First-principles data

MoCo (space group P4/mmm), biaxially strained by +1% in the (001) plane by r²SCAN → volume 12.8 Å³/atom
wurtzite CdSe (space group P63mc), at 2 GPa by r²SCAN → volume 27.9 Å³/atom; vs measured: CdSe (P63mc) at ambient pressure: volume 28.05 Å³/atom (diffraction)
PbCd$_5$Se$_6$ (space group R3) by LDA → volume 28.9 Å³/atom
InB$_4$N$_3$P$_2$ (space group Imm2) by vdW-DF-cx → volume 10.1 Å³/atom
B$_4$AsP$_3$ (space group Cm) by HISS → volume 11.9 Å³/atom
CuNiSb$_2$ (space group P$\bar{3}$m1) by SevenNet-0 (machine-learned potential) → volume 18.7 Å³/atom; vs measured: volume 18.26 Å³/atom (diffraction)
AlGa$_3$N$_3$As (space group Cm) by r²SCAN → volume 13.7 Å³/atom
KAgO2 (space group C2/c) by r2SCAN+D3(BJ) → volume 19.1 Å³/atom